{"formula": "CaBi2O4", "sg": "Cmcm", "xc": "PBE0@PBE", "calculated E_g (direct) [eV]": 2.940}
{"formula": "ordered In0.5Al0.5N", "sg": "I-42d", "case": "under biaxial strain of +1.2% in the (001) plane", "xc": "HSE06@PBE", "calculated E_g (direct) [eV]": 2.393, "observed": "In0.5Al0.5N (alloy, wurtzite, P63mc): optical gap 2.56 eV (film, sputtered on sapphire, degenerate n-type 10^20-10^21 cm-3, Burstein-Moss shifted)"}
{"formula": "defect chalcopyrite zinc indium selenide", "case": "under biaxial strain of +2.25% in the (001) plane", "xc": "DFT-LDA", "calculated E_g (direct) [eV]": 0.820, "observed": "unstrained ZnIn2Se4 (thiogallate, I-4): smallest direct gap 1.82 eV (300 K, optical)"}
{"formula": "SiO2 (silicon(IV) oxide)", "sg": "P4_2/mnm", "case": "with the lattice vectors of GeO2", "xc": "PBE0", "calculated E_g (direct) [eV]": 5.077}
{"formula": "BaCl2", "sg": "Pnma", "case": "-3.6% biaxial strain in the (001) plane, other dimensions held", "xc": "HSE06@PBE", "calculated E_g (direct) [eV]": 6.045}
{"formula": "rutile germanium(IV) oxide", "sg": "P4_2/mnm", "case": "-1.5% uniaxial strain parallel to [001]", "xc": "GW (G0W0 from PBEsol)", "calculated E_g (direct) [eV]": 3.878, "observed": "unstrained GeO2 (rutile, P42/mnm): band gap 4.68 eV"}
{"formula": "Cs2PbGeCl6", "sg": "Fm-3m", "xc": "r2SCAN meta-GGA", "calculated E_g (direct) [eV]": 1.714}
{"formula": "Ba4ZrTiSn2O12", "sg": "I4/mmm", "case": "+2% biaxial strain in the (100) plane, other dimensions held", "xc": "DFT (PBEsol)", "calculated E_g (direct) [eV]": 1.667}
{"formula": "MgCd2ZnTe4", "sg": "Cm", "case": "under biaxial strain of -1% in the (001) plane", "xc": "PBE0@PBE", "calculated E_g (direct) [eV]": 2.450}
{"formula": "BiIn3O6", "sg": "R3", "case": "under biaxial strain of +2% in the (0001) plane", "xc": "HSE06 hybrid DFT", "calculated E_g (direct) [eV]": 3.307}
{"formula": "ScIn3O6", "sg": "R3", "xc": "r2SCAN meta-GGA", "calculated E_g (direct) [eV]": 2.881}
{"formula": "ZnHgSSe", "sg": "R3m", "case": "-1% uniaxial strain parallel to [11-20]", "xc": "PBE+D3", "calculated E_g (direct) [eV]": 0.243}
{"formula": "cubic lanthanum aluminium oxide", "sg": "Pm-3m", "case": "+3.38% [001]/[110] shear strain", "xc": "GW (G0W0 from PBEsol)", "calculated E_g (direct) [eV]": 4.875, "observed": "unstrained LaAlO3 (R-3c): band gap 5.6 eV (single crystal, optical measurement)"}
{"formula": "Pb2ZrTiO6 (lead zirconate titanate 50/50)", "sg": "Fm-3m", "xc": "DFT (PBE)", "calculated E_g (direct) [eV]": 2.490}
{"formula": "Cd6S3Se2Te", "sg": "P31m", "xc": "PBE0@PBE", "calculated E_g (direct) [eV]": 2.015}
{"formula": "4H-carborundum", "case": "starting from the P63mc structure", "xc": "r2SCAN meta-GGA", "calculated E_g (direct) [eV]": 3.778, "observed": "SiC (cubic, F-43m): smallest direct gap 6.0 eV (300 K)"}
{"formula": "TiWO5", "sg": "I4mm", "case": "under 8 GPa pressure", "xc": "r2SCAN meta-GGA", "calculated E_g (direct) [eV]": 1.231}
{"formula": "BaCaSn2O6", "sg": "P4/mmm", "case": "with the lattice vectors of BaPbSn2O6", "xc": "HSE06@PBE", "calculated E_g (direct) [eV]": 3.420}
{"formula": "BaCa3Al2Nb2O12", "sg": "I4mm", "xc": "r2SCAN meta-GGA", "calculated E_g (direct) [eV]": 1.346}
{"formula": "ordered AlP0.25As0.75", "sg": "Pc", "xc": "PBE0", "calculated E_g (direct) [eV]": 2.812}
{"formula": "GeSi2", "sg": "P-3m1", "case": "under biaxial strain of -1% in the (0001) plane", "xc": "r2SCAN meta-GGA", "calculated E_g (direct) [eV]": 1.662}
{"formula": "Pb2SnTiO6", "sg": "P4mm", "xc": "PBE0", "calculated E_g (direct) [eV]": 4.061}
{"formula": "bromargyrite (silver monobromide)", "case": "+1% biaxial (111) strain at constant perpendicular cell length", "xc": "DFT (PBEsol)", "calculated E_g (direct) [eV]": 2.465, "observed": "unstrained AgBr (phase not stated): smallest direct gap 4.44 eV (4.2 K, exciton peak plus binding energy, optical absorption)"}
{"formula": "wurtzite cadmium(II) selenide", "xc": "DFT-LDA", "calculated E_g (direct) [eV]": 0.424, "observed": "band gap 1.74 eV (300 K)"}